Calculated properties

| compound | space group | case | functional | remark | result | expt. |
|---|---|---|---|---|---|---|
| Na-doped SnSe (10^19.2 cm⁻³) grown at 670 °C with an anion share of 1 | - | - | VASP (PBEsol with hybrid band edges) | - | log₁₀ of the free-hole density n<sub>h</sub> in cm⁻³ 19.72; acceptor energy level 0.00163 eV; log₁₀(compensating charge density/cm⁻³) 15.76; dopant supersaturation -0.396 eV | - |
| Ca2SiB2O7 | P-421m | - | r²SCAN+rVV10 | - | magnetization M 0.00 Bohr magnetons per atom | - |
| Si-terminated 3C-SiC(111) surface with 2/3 ML F and 1/3 ML OH | - | - | Our DFT code (r²SCAN) | - | ionization energy 7.22 eV | - |
| cubic SrGeO<sub>3</sub> | - | - | HSE06 hybrid DFT | - | calculated band-gap energy 2.01 eV | band gap = 2.7 eV (cubic perovskite) |
| rhombohedral Cd<sub>3</sub>Na<sub>2</sub>Cl<sub>8</sub> | R-3m | - | r²SCAN+rVV10 | - | magnetization M 0.00 Bohr magnetons per atom | - |
| rhombohedral AgTl<sub>2</sub>I<sub>3</sub> | R-3 | - | HSE06 hybrid DFT | - | calculated band-gap energy 3.08 eV | - |
| Pt/Rh(111) surface strained by +2% at 100 °C | - | - | RPBE harmonic vibrations | - | metal–adsorbate stretching frequency of CO adsorbed atop 462 cm⁻¹ | - |
| rhombohedral ZrNiSr<sub>2</sub>O<sub>6</sub> | R-3 | - | r²SCAN+U | - | density 5.80 g/cm³; decomposition energy (negative if stable) 45 meV atom⁻¹ | - |
| tetragonal PaLuO<sub>4</sub> | P4/mmm | ion: Cu, by: interstitial, directions: 1 | r²SCAN (on a learned potential's structures, which DFT didn't relax again where its forces were small, with any size correction from that potential's own relaxations) | - | Cu interstitial migration barrier 2.61 eV | - |
| monoclinic SnBaI<sub>4</sub> | C2/m | - | r²SCAN+rVV10 | - | average volume per atom 45.6 A^3/atom | - |
| ZnTe, doped with 10^17 cm⁻³ P, grown at 700 °C with anion share 0.1 | - | - | VASP (PBEsol) | - | log₁₀ of the free-hole density n<sub>h</sub> in cm⁻³ 17.38; acceptor energy level 0.0447 eV; log₁₀(compensating charge density/cm⁻³) 12.12; dopant supersaturation -1.06 eV | - |
| Mg2HfTa6O11 | P-3m1 | - | r2SCAN meta-GGA | - | enthalpy of formation -2.64 eV/atom | - |
| Si: the Si(001) surface with 1 As, 1 P, 1 Si and 2 H added, structure 96e2a7 | - | - | Our DFT code (PBEsol) | - | relative energy (starting structure = 0) -2.99 eV | - |
| tetragonal BiLiF<sub>4</sub> | I4<sub>1</sub>/a | - | r²SCAN+rVV10 | - | density 6.31 g/cm³; decomposition energy (negative if stable) 11 meV atom⁻¹; E<sub>coh</sub> 4.12 eV/atom | - |
| Sc3PbB | Pm-3m | - | r²SCAN+rVV10 | - | average volume per atom 20.2 A^3/atom | volume = 19.75 Å³/atom (diffraction) |
| tetragonal Al<sub>2</sub>Pd<sub>5</sub>Np | I4/mmm | - | the free ion's multiplets | - | theoretical free-ion effective moment per f ion at 300 K 2.9 μ_B | - |
| rhombohedral Ni<sub>3</sub>K<sub>2</sub>S<sub>2</sub> | R-3m | - | DFT (PBE) | - | density 3.13 g/cm³; decomposition energy (negative if stable) 101 meV atom⁻¹; E<sub>coh</sub> 3.68 eV/atom; electronic DOS g(E<sub>F</sub>) 0.55 per eV per atom | - |
| SrHf2Pd2 | I4/mmm | - | r2SCAN meta-GGA | - | magnetization M 0.00 Bohr magnetons per atom | - |
| hexagonal Ga<sub>3</sub>Nb<sub>2</sub>Zr<sub>3</sub>B | P6<sub>3</sub>/mcm | - | r2SCAN meta-GGA | - | magnetization M 0.00 Bohr magnetons per atom | - |
| orthorhombic Cu<sub>4</sub>Tm<sub>3</sub>Ge<sub>4</sub> (121) surface | Immm | - | RPBE | on (121), nearest to Cu and Ge | dissociative chemisorption energy of NH<sub>3</sub> with fragments on neighbouring sites at the RPBE level -0.41 eV | - |
| Ni6InTe2 | I4mm | - | r²SCAN+rVV10 | - | maximum on-site magnetic moment 0.25 μ_B; magnetization 0.00 T; absolute spin polarisation at the Fermi level 0.0 %; lowest energy among non-FM spin configurations, referenced to FM 0.0 meV per magnetic atom | - |
| orthorhombic BeZnTe<sub>2</sub> | Pmn2<sub>1</sub> | - | HSE06 hybrid DFT | - | average volume per atom 25.5 A^3/atom | - |
| Rh/Co/Ru(0001) (ε = −0.2%, T = 190 °C) | - | - | RPBE | - | d-band center -1.73 eV; energy change of the most favourable swap with the second atomic layer 0.16 eV; adsorption energy per adsorbed CO -1.46 eV | - |
| 1.5 µm of Al3InAsP3, doped to 1e15 cm⁻³ | - | - | VASP (PBE) | an upper limit | log₁₀ tunnelling current density at breakdown -20 A/cm² | - |